Computed values

According to MACE-MPA-0 (machine-learned potential), Ca3GeO5 (space group P-43m, No. 215) has a bulk modulus of 96 GPa.
According to PBEsol, Pb2ZrSnO6 (space group Pm, No. 6) (+1.5% isotropic strain within the (001) plane) has a volume of 14.4 Å³/atom.
According to HLE17, GaSiO3 (space group P-31m, No. 162) (strained +1.5% in shear between [1-100] and [0001]) has a hole mass (harmonic mean over directions) of 0.662 m_e.
According to PBEsol, Fe2NiB (space group Pnma, No. 62) (strained +4.5% in shear between [001] and [100]) has a density of states within about 0.4 eV of the Fermi level of 0.884 states/eV per atom, a spin polarisation near the Fermi level of -14.09 %, a largest spin moment on one atom of 1.855 μB, an energy relative to the unstrained cell of 6.121 meV/atom and a shear stress of 4.685 GPa.
According to LDA, HSbSe2 (space group C2/m) has a mean electron mass of 0.26 m_e.
According to r²SCAN, NbNi7 (space group P-6m2, No. 187) has a theoretical band gap of 0.00 eV.
At the DD-RSH-CAM+SOC level, Sr2ZrO2Se2 (space group I4/mmm, No. 139) shows a theoretical smallest direct gap of 3.173 eV.
At the HSE06 level, AuCu3 (space group Pmm2, No. 25) (remark: doubtful: it includes the strain energy of another functional's geometry) shows an energy of formation of -0.02 eV/atom. When AuCu3 (Pm-3m) is measured, the formation enthalpy is -29 kJ/mol (320 K).
According to LDA, Ag3NbS3Se (space group R3m, No. 160) has a volume of 25.2 Å³/atom.
According to HSEsol, Sc2FeAl4Si2 (space group I4/mmm, No. 139) (remark: without LO-TO splitting) has a top optical phonon of 414 cm-1.
At the GFN1-xTB (tight binding) level, rock-salt TiC (space group Fm-3m, No. 225) (ε_[110] = -1%, uniaxial) shows a volume of 9.8 Å³/atom. In the lab, unstrained TiC (Fm-3m) shows a volume of 10.13 Å³/atom (diffraction).
At the vdW-DF-C09 level, ilmenite-type LiNbO3 (space group R-3) shows an energy of formation of -2.77 eV/atom. In experiments on LiNbO3 (hexagonal, R3c), the formation enthalpy is -1365.2 kJ/mol (298 K).
According to sX-LDA, Hf3Ta2CrN6 (space group P3m1) has a largest spin moment on one atom of 3.423 μB.
At the PET-OMAD-S (machine-learned potential) level, Sc2Au2Zn3 (space group C2/m) (-1.2% biaxial strain in the (100) plane) shows a volume of 17.0 Å³/atom.
According to PBEsol, BaSe2Mo2O11 (space group Cmc21) has a volume of 15.3 Å³/atom.
According to PBEsol+SOC, ZrRe2Pd9 (space group P4/mmm, No. 123) (remark: doubtful) has a net moment of 0.22 μB/atom.
According to MS1, MgGa2S4 (space group R3m, No. 160) has an energy of formation of -0.84 eV/atom.
According to PBEsol, Y4C3 (space group I-43d, No. 220) (P = 1.5 GPa) has an onset of strong absorption (10 per μm) of 1.267 eV, a reflectance at 589 nm of 47.55 %, a refractive index at 589 nm of 3.854, an extinction coefficient at 589 nm of 2.415, a refractive index at 193 nm of 1.962 and an extinction coefficient at 193 nm of 1.923.
At the PBEsol level, BaSrCd2Zn2N4 (space group Amm2, No. 38) shows a lowest optical phonon at the zone centre (negative if imaginary) of -59.56 cm⁻¹.
At the SevenNet-l3i5 (machine-learned potential) level, Ge3Sn2SeTe4 (space group Imm2, No. 44) (+1% isotropic strain within the (001) plane) shows an energy relative to the unstrained cell of 1.457 meV/atom and a mean in-plane stress, positive in tension of 0.791 GPa.
At the r²SCAN level, Sc2TlInSe4 (space group P2/m, No. 10) shows an energy of formation of -1.42 eV/atom.
According to PBEsol, β-Li3PO4 (ε_[100] = -2%, uniaxial) has a volume of 9.6 Å³/atom. As measured, unstrained Li3PO4 (Pmn21) has a volume of 9.72 Å³/atom (diffraction).
At the HSE06 level, BaYbCu2Se2F2 (space group P4mm, No. 99) shows a median energy of the optical transitions of 6.614 eV.
At the mBEEF level, CsCl-type PuS shows an energy of formation of -1.77 eV/atom. Experiment gives PuS (Fm-3m) a formation enthalpy of -105 kcal/mol (298 K).
According to r²SCAN, Y4SnGeSe2 (space group P2/m, No. 10) has a reflectance at 589 nm of 36.45 %, a refractive index at 589 nm of 2.936, a refractive index at 193 nm of 1.859 and an extinction coefficient at 193 nm of 1.937.
According to HISS, UGa3 (space group Pm-3m, No. 221) has a net moment of 0.00 μB/atom.
At the HSE06+D3 level, Ca2PbI6 (space group P-31m, No. 162) shows a lattice constant a of 7.900 Å, a lattice constant c of 7.147 Å, a density of 4.508 g/cm³ and a mean distance to the nearest neighbour of 3.156 Å.
According to PET-OMat-S (machine-learned potential), WAu5 (space group Cmmm, No. 65) has a shear modulus (Hill average) of 27.01 GPa, a Young's modulus (Hill average) of 76.72 GPa, a Poisson's ratio (Hill average) of 0.420, a longitudinal speed of sound in a polycrystal of 3.265 km/s, a transverse speed of sound in a polycrystal of 1.213 km/s and an elastic Debye temperature of 157.5 K.
At the PET-OMat-S (machine-learned potential) level, Zr2Fe2Ir4CoNi3Ga4 (space group Fmm2, No. 42) shows a bulk modulus of 180 GPa.
According to PBEsol, PdNiSi (space group P4/nmm, No. 129) (remark: without LO-TO splitting) has a top optical phonon of 438 cm-1.
At the r²SCAN level, La2Cu2O5 (space group Pbam, No. 55) shows a lattice constant a of 5.438 Å, a lattice constant b of 10.50 Å, a lattice constant c of 3.894 Å, a density of 7.242 g/cm³, a mean distance to the nearest neighbour of 2.034 Å and a shortest distance from Cu to its first shell of neighbours of 1.897 Å. In experiments on it, a = 5.546, b = 10.472, c = 3.88 Å (296 K, diffraction, on the paper's own axes).
At the HSE06 level, MgMoF6 (space group P-31c) (+1.6% biaxial strain in the (0001) plane, other dimensions held) shows a mean distance to the nearest neighbour of 1.962 Å, a shortest distance from F to its first shell of neighbours of 1.955 Å and a longest distance from F to its first shell of neighbours of 2.010 Å.